DFT results

scandium indium aluminum nitride (Sc3In3AlN7) in #160, Ti atom occupying a Sc lattice site (site 1 of 3), substituted fraction x = 1/9 / r²SCAN+SOC / substitution energy 1.01 eV
intermetallic Ti5Pt3 in #65, neutral Ti-site vacancy (site 1 of 3), 32-atom host supercell / r²SCAN+SOC / density of states within about 0.4 eV of the Fermi level 1.175 states/eV per atom
BiLa2SbTe2 in #115, Mn atom occupying a Bi lattice site, substituted fraction x = 1/4 / HSE12 / calculated gap between filled and empty levels 0.000 eV / largest spin moment on one atom 4.794 μB
intermetallic VIr3In2 in #123 / SevenNet-0 (machine-learned potential) (remark: without LO-TO splitting) / top optical phonon 270 cm-1
inverse Heusler CoMn2Ge / PBEsol (remark: doubtful) / net moment 0.75 μB/atom; vs experiment: saturation moment per atom = 0.7475 μB (polycrystal, 5 K, SQUID)
calcium gold germanide (Ca2AuGe2) in #12, (010) surface, 4.4 Å thick film / r²SCAN+SOC (remark: doubtful: it includes the strain energy of another functional's geometry) / surface energy 1.02 J/m2
Nb3Ta5C2N2 in #156, vanadium atom occupying a Nb lattice site (site 1 of 3), substituted fraction x = 1/12 / r²SCAN+rVV10 / density of states within about 0.4 eV of the Fermi level 0.376 states/eV per atom
magnesium beryllium selenide (MgBeSe2) in #8 / HSE06 / calculated widest gap near the Fermi level 3.695 eV / calculated gap between filled and empty levels 3.695 eV
NiVO4 in C2/m, (001) surface, 18.0 Å film / r²SCAN+rVV10 / net moment 0.17 μB/atom
In2Po5 in #12, 2D form, 2-layer slab / HSE06+D3 / cleavage energy 0.26 J/m2
intermetallic Ba3SrMg4 in #123, neutral Ba-site vacancy (14-fold site), 32-atom host supercell / r²SCAN / density of states within about 0.4 eV of the Fermi level 0.981 states/eV per atom
gallium aluminum arsenide (GaAl3As4) in #156, neutral Al-site vacancy (site 6 of 6), pure-element reservoirs, 64-atom supercell / HSE06 (remark: doubtful: it includes the strain energy of another functional's geometry) / defect formation energy 4.69 eV